DFT results

DFT-LDA gives Ti2ZnSn (P4/mmm) a calculated band gap Eg of 0.00 eV.
DFT-LDA gives Be4CdZn3Se8 (P3m1) a calculated band gap Eg of 1.35 eV.
DFT (PBEsol) gives CdZnSe2 (Pmc21) a calculated band gap Eg of 0.78 eV. As measured, CdZnSe2 (alloy, F-43m) has a band gap of 2.1 eV (experimental value quoted from Adachi's 2009 compilation).
HSE06 hybrid DFT predicts that rhombohedral BiSr2SbO6 (R-3) (at 4 GPa) has a calculated band gap Eg of 3.44 eV.
LAK predicts that orthorhombic IrSbSe (Pmn2_1) has a calculated band gap Eg of 0.57 eV.
HSE06 hybrid DFT predicts that rhombohedral GaAsTe2 (R-3m) has a calculated band gap Eg of 0.00 eV.
DD-RSH-CAM gives tetragonal potassium thallium niobium selenide (KTl2NbSe4) (I-42m) a calculated band gap Eg of 2.91 eV.
r²SCAN+SOC predicts that orthorhombic ordered Ti0.75Zr0.25Ru (Pmmm) (at the lattice parameters of Ti3NbRu4) has a calculated band gap Eg of 0.00 eV.
evGW@r²SCAN gives stannite-type CdCu2SiTe4 (+3% equibiaxial strain in (110), other strain components zero) a calculated band gap Eg of 0.67 eV.
HSE06 hybrid DFT predicts that tetragonal sodium manganese tin sulfide (Na2MnSnS4) (I-4) (+3% equibiaxial strain in (001), other strain components zero) has a calculated band gap Eg of 2.97 eV. Experiment gives unstrained NaSn0.5Mn0.5S2 (alloy, trigonal, R-3m) a band gap of 0.7 eV.
TPSSh predicts that monoclinic hafnium zirconium nickel sulfide (HfZrNiS4) (Cm) has a calculated band gap Eg of 0.64 eV.
DFT (PBEsol) predicts that LiLa2NbO6 (P21/c) has a calculated band gap Eg of 3.46 eV.
AK13 predicts that rhombohedral lead magnesium sulfide (Pb4MgS5) (R-3m) (at 1 GPa) has a calculated band gap Eg of 1.50 eV.
DD-r²SCANH gives tetragonal ordered Ba0.25Sr0.75ClF (I4mm) a calculated band gap Eg of 7.59 eV.
LMBJ predicts that orthorhombic lithium tetraselenophosphate (Pmn2_1) (at 3 GPa) has a calculated band gap Eg of 2.68 eV.
DFT (PBEsol) gives Sr4MgTe5 (R-3m) a calculated band gap Eg of 1.51 eV.
r²SCAN0 predicts that tetragonal Hg3SSe2 (I-4m2) (at the lattice parameters of Cd3SSe2) (remark: doubtful: the run may have ended in a false, metastable or unconverged electronic or spin state) has a calculated band gap Eg of 0.20 eV.
M08-SO gives GaAl4As4Bi (I-4m2) a calculated band gap Eg of 2.83 eV.
WC gives hexagonal Pt2SnPb intermetallic (P-6m2) a calculated band gap Eg of 0.00 eV.
HSE06 hybrid DFT gives orthorhombic ordered Mg0.6Zn0.4O (Immm) a calculated band gap Eg of 4.49 eV.
HSE06 hybrid DFT predicts that cubic Fe2Rh intermetallic (Fd-3m) has a calculated band gap Eg of 0.00 eV.
HSE06 hybrid DFT predicts that orthorhombic Nb2VRh intermetallic (Ama2) has a calculated band gap Eg of 0.00 eV.
r2SCAN meta-GGA gives Rb2SnCl4Br2 (I4/mmm) a calculated band gap Eg of 2.43 eV.
HSE06 hybrid DFT gives LaBiAl2O6 (I4mm) a calculated band gap Eg of 4.32 eV.
HSE12s predicts that LaHTe2 (P21/m) has a calculated band gap Eg of 1.88 eV.
BEEF-vdW predicts that rhombohedral ordered Mg0.25Cd0.5Zn0.25Te (R3m) has a calculated band gap Eg of 0.82 eV.
DFT (PBEsol) gives tetragonal Tl2Ba3O5Se (P4/mmm) a calculated band gap Eg of 0.00 eV.
DD-r²SCANH predicts that Mg4Te3S (Cm) has a calculated band gap Eg of 3.48 eV.
DFT (PBEsol) gives wolframite indium tantalate (biaxially strained by -0.5% in the (001) plane) a calculated band gap Eg of 3.68 eV.
HSE06 hybrid DFT gives rhombohedral lithium scandium telluride (LiScTe2) (R-3m) a calculated band gap Eg of 1.25 eV.
optB88-vdW gives SnGe3O6 (R3) (at 1.5 GPa) a calculated band gap Eg of 2.88 eV.
r²SCAN+SOC gives tetragonal ordered InP0.4As0.2Sb0.4 (I-4m2) a calculated band gap Eg of 0.00 eV.